First-principles data

Calculations on monoclinic Cs₈W₃TeO₁₆ (#6) with r²SCAN yield a mean atomic volume of 23.6 Å³ per atom.
With r²SCAN, we obtain for monoclinic Mg₄TiTaN₆ (#5) a K0 of 193 GPa.
With r²SCAN, we obtain for rhombohedral Mg₃Al₂O₆ (#166) a magnetic moment per atom of 0.00 Bohr magnetons per atom.
With r2SCAN+rVV10, we obtain for rhombohedral NaBiTeSe (#160) a K0 of 36 GPa.
With r²SCAN, we obtain for monoclinic InAl₂Cl₇ (#5) an energy gain upon hole self-trapping of 1.12 eV and a self-trapped hole level depth of 2.47 eV.
With r²SCAN, we obtain for monoclinic Zr₅Ge₄ (#14) a mean atomic volume of 19.3 Å³ per atom.
Calculations on Sc3Hf2B4N3 (P63mc) with r²SCAN yield a density of 7.49 g cm⁻³, an energy relative to competing phases of 49 meV atom⁻¹, an atomisation energy per atom of 6.90 eV atom⁻¹ and a N(EF) of 0.14 per eV per atom.
Calculations on tetragonal Mg₃HgBe₄F₁₆ (#81) with a hybrid's calculation of manganese's light (HSE06 ΔSCF on r2SCAN+U's structure, scaled to measurement) yield an Eem(Mn²⁺) of 2.54 eV.
With r2SCAN+U, we obtain for monoclinic CuMg₄O₅ (#12) a modulus of rigidity of 109 GPa and a tensile modulus of 268 GPa.
With r2SCAN+D4, we obtain for tetragonal V₂O₅ (#84) a weighted surface energy of the Wulff shape of 0.34 J m-2, a proportion of the equilibrium particle surface occupied by the dominant facet type of 72 %, a flatness of the equilibrium crystal shape of 1, an elongation ratio of the Wulff shape of 2.41, a sphericity of the Wulff shape of 0.80 and a 5 nm particle formation energy of -2.409 eV atom⁻¹.
Calculations on the (0001) facet of trigonal Rh₇PdZn₆Te (#156) with r²SCAN (remark: on the second side of (0001), next to Rh) yield a ΔE‡_diss(H₂*, r²SCAN) of 0.14 eV, an E_ads(dissociated H₂, adjacent fragments, r2SCAN) of -1.09 eV and a r2SCAN TS energy for H₂ dissociation relative to the gas-phase molecule and clean surface of -0.74 eV.
Calculations on orthorhombic NbMoInB₂ (#63) with r2SCAN+rVV10 yield a theoretical band gap of 0.00 eV.
Calculations on BaPdS2 (Cmcm) with r²SCAN yield a mean atomic volume of 25.9 Å³ per atom.
With r²SCAN, we obtain for the (101̄0) facet of trigonal Pt₄CuB₂ (#164) an electron work function of 5.28 eV.
Calculations on triclinic Rb₇Mo₃O₁₃ (#2) with r2SCAN+U yield a ΔHf of -2.07 eV atom⁻¹.
Calculations on the (131) facet of orthorhombic Mg₃In₄ (#65) with r2SCAN+rVV10 yield an electron work function of 3.85 eV.
With RPA on RPBE's orbitals, for r2SCAN's lowest face, we obtain for rocksaline MgWN₂ a surface energy γ (RPA) of 2.81 J m-2.
Calculations on the (010) surface of Al4Nb3O14 (P-1) (on: anion) with r²SCAN yield an energy of adsorption Ead of H bound to an anion of -3.16 eV.
Calculations on triclinic Y₂Th₄SnSe₁₂ (#2) with G0W0 with spin-orbit coupling yield a theoretical band gap of 0.78 eV.
Calculations on monoclinic Li₁₂Mg₃Hf₂Zr₇N₁₈ (#12) with HSE yield a theoretical band gap of 2.52 eV.
With r²SCAN, we obtain for the (012) facet of monoclinic Ti₇CuAl₄ (#6) a γ_surf of 1.88 J m-2.
With RPBE, we obtain for the (101) facet of orthorhombic YIrAl (#62) (remark: on (101), next to Al, Ir and Y) a DFT-RPBE N₂ dissociation barrier starting from the gas-phase molecule of 1.05 eV, a RPBE energy barrier for N₂ dissociation from the molecularly adsorbed state of 1.23 eV, a transition-state energy ETS for dissociative adsorption of N₂ with the RPBE functional of 1.05 eV and a RPBE dissociative adsorption energy of N₂ (adjacent fragments) of -0.07 eV.
Calculations on orthorhombic LuHfTaN₄ (#62) with r²SCAN yield a density of 11.95 g cm⁻³, an energy relative to competing phases of 9 meV atom⁻¹ and an atomisation energy per atom of 7.12 eV atom⁻¹.
With r2SCAN+rVV10, we obtain for tetragonal Cs₄Mg₃F₁₀ (#139) a mean atomic volume of 15.9 Å³ per atom. Experimentally, Cs4Mg3F10 (Cmce) has a volume of 17.97 Å³/atom (293 K, diffraction).